DFT results

formula	symmetry	case	measured	method	remark	volume per atom [Å³ per atom]
TaCu2In	Fm-3m	+1% equibiaxial strain in (110)	-	DFT-PBEsol	-	15.2
Cu3Au-type Pt3Cd	-	-0.8% equibiaxial strain in (001)	-	PET-MAD-S 1.6 (machine-learned potential)	-	16.0
ordered In0.5Al0.5N	P3m1	-	-	DFT-PBEsol	-	12.9
Mg3SeTe2	I-4m2	-	-	DFT (LDA)	-	30.2
NaCrTiS4	Cm	pressurized to 2.5 GPa	-	HISS	-	19.4
Ca2Nb2O7	Cmc21	-	Ca2Nb2O7 (Pna21): volume 12.72 Å³/atom (diffraction)	DFT-r2SCAN	-	13.0
Nb3W	Pm-3n	-	-	HSE12	-	17.6
RbAuSeSO8	P1	-	-	mBEEF	-	16.0
VS2	P63mc	-	-	r2SCAN+rVV10	-	17.8
BaZrP2	R-3m	-	-	DFT-r2SCAN	-	25.0
AgGa3As2S2	P-4m2	-	-	PET-MAD-S 1.6 (machine-learned potential)	-	22.3
CaMg2Al6C6	P-31m	-	-	DFT-r2SCAN	-	12.0
K3TeO4Cl	P-43m	-	-	DFT-r2SCAN	-	23.0
La4Cu4O4SSe3	P4mm	-	-	DFT-r2SCAN	-	17.8
Mg5ZnO6	P4/mmm	+3% equibiaxial strain in (001)	-	DFT-r2SCAN	-	9.7
cubic antiperovskite Ca3SiO	-	-	Ca3SiO (Pnma): volume 20.98 Å³/atom (diffraction)	DFT-HSE06	-	20.8
ZnTiIrGa	F-43m	-	-	WC	-	14.3
Sc2AgGa	Fm-3m	-	-	DFT-PBEsol	-	18.9
Y2CuIn	Fm-3m	-	-	MS0	-	24.0
Ta4W2Mo3	P-3m1	-	-	MS0	-	16.3
ZnGa2S2Te2	C2	-	-	DFT-PBEsol	-	25.2
ScNi4Cu	F-43m	at 4 GPa	-	HISS	-	11.9
Zr4IrCu	Cmmm	-	-	DFT (LDA)	-	18.2
Cd2Zn5STe6	R3m	-	-	DFT-r2SCAN	-	29.0
MoIr2Al	P4/mmm	-	-	SCAN+rVV10	-	13.7
HgMn3Se3Te	P3m1	-	-	DFT-HSE06	not the ground state	28.5
MnCoSi2	P4/mmm	-	-	PET-OMat-S (machine-learned potential)	-	10.7
InGa3P3Sb	P3m1	-	-	r2SCAN+rVV10+SOC	-	23.4
ordered In0.625Al0.375N	Cm	-	-	MACE-MPA-0 (machine-learned potential)	-	13.7
LaYH4	P4/mmm	(1+1) SL	-	HISS	-	13.3
Ag2Cu3Al2	C2/m	-	-	r2SCAN+SOC	-	14.0
YMgB4	P6/mmm	(2+2) SL	-	PET-OMAD-S (machine-learned potential)	-	10.7